Computed values

HSE06@PBE gives ordered Sn₀.₂₅Si₀.₇₅O₂ (C2/m, no. 12) (ε_biax = +1% in the (010) plane) a computed smallest valence-to-conduction band gap at the same k-point of 5.248 eV.

Experiment gives unstrained GeO2 (rutile, P42/mnm) a band gap of 4.68 eV. HSEsol gives rutile GeO2 (P42/mnm) (on the lattice of VO2) a computed smallest valence-to-conduction band gap at the same k-point of 3.538 eV.

PBEsol0 gives AgCuSe (Cmcm) (+1.8% shear strain between [001] and [100]) a computed smallest valence-to-conduction band gap at the same k-point of 1.303 eV.

As measured, BiOI (P4/nmm) has a smallest direct gap of 1.94 eV (298 K, optical absorption). HSE06@PBE gives tetragonal BiOI (P4/nmm) a computed smallest valence-to-conduction band gap at the same k-point of 2.548 eV.

In experiments on unstrained Se (P3221), the smallest direct gap is 1.95 eV (at an unstated temperature). HSE06@PBE gives Se (selenium) (P3₁21, no. 152) (ε_biax = -1.2% in the (0001) plane) a computed smallest valence-to-conduction band gap at the same k-point of 0.893 eV.

Experimentally, In0.75Al0.25P (alloy, P63mc) has a band gap of 2.05 eV (nanostructure, 300 K, cathodoluminescence). HSE06@PBE predicts that ordered In₀.₇₅Al₀.₂₅P (Amm2, no. 38) (under uniaxial strain of +2% in the [010] direction) has a computed smallest valence-to-conduction band gap at the same k-point of 1.532 eV.

GW (G0W0@PBE) gives PbGeC₂ (P4̄m2, no. 115) a computed smallest valence-to-conduction band gap at the same k-point of 0.942 eV.

GW (G0W0@LDA) predicts that CsAuO (Cmcm, no. 63) has a computed smallest valence-to-conduction band gap at the same k-point of 2.649 eV.